HSE06@PBE run on CaSO4 in F-43m, +1% uniaxial strain along [001], other dimensions held finished: calculated energy gap = 6.66 eV
optB88-vdW run on TaAl3 in Cmmm finished: calculated energy gap = 0.00 eV [expt.: TaAl3 (I4/mmm): band gap = 0 eV (metallic, no gap)]
HSE run on Al2PSb in R3m, on the lattice of Ga2PSb finished: calculated energy gap = 1.15 eV
PBEsol0 run on Ge3S2Se2Sn in Pm, uniaxial [010] strain of +1.2% finished: calculated energy gap = 1.96 eV
GW (G0W0@PBE) run on NaCl-type BrNa finished: calculated energy gap = 6.55 eV [expt.: band gap = 7.5 eV (NaCl structure, approximate value)]
LDA run on B2N3Sb in Cmcm, P = 4 GPa (remark: doubtful: the gap is so narrow that the bands may be crossed or inverted) finished: calculated energy gap = 0.06 eV
HSE06@PBE run on GeHfO8SiSn in I-4m2 finished: calculated energy gap = 4.77 eV
HSE run on InO3Sc in P63/mmc, in the InGaO3 lattice finished: calculated energy gap = 4.65 eV
r²SCAN run on InO7ScSi2 in C2 finished: calculated energy gap = 4.31 eV
GGA-PBE run on LiBe2SiGe in P4/nmm, -0.5% biaxial strain in the (001) plane finished: calculated energy gap = 0.00 eV
LDA run on MoS2Te2Ti in P-6m2, (0001) biaxial strain, ε = +0.5% finished: calculated energy gap = 0.00 eV
HSE06@PBE run on AlO4P in I-4, uniaxial [110] strain of +1.2% finished: calculated energy gap = 7.52 eV [expt.: unstrained AlO4P (phase not stated): optical gap = 8.1 eV]
HSE run on CrI3 in R-3 finished: calculated energy gap = 1.70 eV [expt.: CrI3 (R-3): optical gap = 1.51 eV (film, 2 layers, 10 K, transmission absorption spectroscopy)]
PBE+D3(BJ) run on Bi2Sb4SeTe8 in Cm, +4.5% biaxial (100) strain at constant perpendicular cell length finished: calculated energy gap = 0.23 eV
optB88-vdW run on SnWS2Se2 in P2/m finished: calculated energy gap = 0.00 eV
HSE03 run on PbSnHfTiO6 in F-43m, at 6 GPa finished: calculated energy gap = 2.84 eV
GW (G0W0@PBE) run on rutile HfO2 in P42/mnm, (001) biaxial strain, ε = +3.6% finished: calculated energy gap = 5.35 eV [expt.: HfO2 (phase not stated): band gap = 6.0 eV (gate oxide)]
HSE run on double perovskite Ba2MoO6Zn finished: calculated energy gap = 3.54 eV
GGA-PBEsol run on HfN4Sr2Zr in C2/m finished: calculated energy gap = 0.16 eV
PW91 run on Ge2SSe in P21/m, (001) biaxial strain, ε = +3.6% finished: calculated energy gap = 1.01 eV [expt.: unstrained Ge2SSe (alloy, Pnma): band gap = 1.28 eV (optical absorption)]
HSE06@PBE run on BrCs3I2 in C2/m, (010) biaxial strain, ε = +1% finished: calculated energy gap = 4.85 eV
GGA-PBEsol run on N7Ti4Zr3 in Immm, (100) biaxial strain, ε = -2% finished: calculated energy gap = 0.00 eV
HSE run on B6N5P in Cm finished: calculated energy gap = 2.26 eV
PBE+D3(BJ) run on ReSe8TaW2 in Pmm2, uniaxial [001] strain of +0.8% finished: calculated energy gap = 0.00 eV
GLLB-SC run on Ge3Si3N8 in C2, -1% uniaxial strain along [100] finished: calculated energy gap = 4.43 eV
LDA run on Cd2SeTe in R3m, (0001) biaxial strain, ε = -1.2% (remark: doubtful: the gap is so narrow that the bands may be crossed or inverted) finished: calculated energy gap = 0.02 eV
HSE run on SiTi in F-43m (remark: doubtful: the step to a band edge, which was taken from another method's bands, may not hold here) finished: calculated energy gap = 0.60 eV [expt.: SiTi (Pnma): band gap = 0 eV (metallic, no gap)]
optB88-vdW run on AlAsBN in P3m1 finished: calculated energy gap = 0.00 eV
LAK run on K2NiF4-type Ba2O4Ru in I4/mmm finished: calculated energy gap = 0.00 eV
r²SCAN run on Al2CN3Nb2 in Cmmm finished: calculated energy gap = 0.00 eV
GGA-PBEsol run on N2TiW in R-3m, P = 4.5 GPa finished: calculated energy gap = 0.00 eV
GGA-PBE run on rock-salt AlN, (110) biaxial strain, ε = -4.5% finished: calculated energy gap = 3.50 eV [expt.: unstrained AlN (P63mc): band gap = 6.1 eV]